Simulation summary

Q: What does DFT (PBEsol) give for Hg3 I2 Te2 (I2_13, no. 199)?
A: The atomic volume is 35.3 Å³/atom.
As measured, Hg3 I2 Te2 (C2/c) has a volume of 34.77 Å³/atom (diffraction).

Task: estimate the r²SCAN+rVV10 result for F6 Ga1 In1 Sn1 (P3, no. 143) (remark: doubtful).
Answer: atomic volume 15.5 Å³/atom

Q: What does DFT (PBEsol) give for Al1 Ba2 Mg1 Zn1 (Cm, no. 8)?
A: The atomic volume is 30.5 Å³/atom.

Task: estimate the r²SCAN+SOC result for F6 In2 Zr1 (C2/m, no. 12) (+2% uniaxial deformation along [100]).
Answer: atomic volume 19.5 Å³/atom

Q: What does r²SCAN+rVV10 give for Ge2SeTe (R3m)?
A: The atomic volume is 26.8 Å³/atom.

Q: What does BEEF-vdW give for As1 Ge1 La2 Pd2 (P-6m2, no. 187) (at 4 GPa)?
A: The atomic volume is 22.2 Å³/atom.

Q: What does SevenNet-l3i5 (machine-learned potential) give for TeO2 (Ima2)?
A: The atomic volume is 17.6 Å³/atom.
Experimentally, TeO2 (P41212) has a volume of 14.66 Å³/atom (diffraction).

Task: estimate the PET-OMAD-S (machine-learned potential) result for IrSbAs (P21/c).
Answer: atomic volume 19.6 Å³/atom

Task: estimate the PET-OMat-S (machine-learned potential) result for ScIn2Te2S2 (Cm).
Answer: atomic volume 28.3 Å³/atom

Task: estimate the MACE-MPA-0 (machine-learned potential) result for Al1 Ga1 In2 O4 (C2, no. 5).
Answer: atomic volume 18.3 Å³/atom

Q: What does MACE-MPA-0 (machine-learned potential) give for CaScZnGa (F-43m)?
A: The atomic volume is 21.4 Å³/atom.

Task: estimate the vdW-DF-C09 result for Au1 Ni1 Sb2 (P-3m1, no. 164).
Answer: atomic volume 20.5 Å³/atom

Task: estimate the DFT (PBEsol) result for Ag1 Ti1 (P-6m2, no. 187).
Answer: atomic volume 16.7 Å³/atom
In the lab, Ag1 Ti1 (P4/mmm) shows a volume of 17.17 Å³/atom (diffraction).

Task: estimate the PBEsol+D3(BJ) result for Al1 C1 Li1 (F-43m, no. 216).
Answer: atomic volume 9.6 Å³/atom

Task: estimate the HISS result for Y4CNS2 (P2/m).
Answer: atomic volume 18.1 Å³/atom

Q: What does vdW-DF-cx give for φ-AgIn2?
A: The atomic volume is 22.0 Å³/atom.
When it is measured, the volume is 22.17 Å³/atom (diffraction).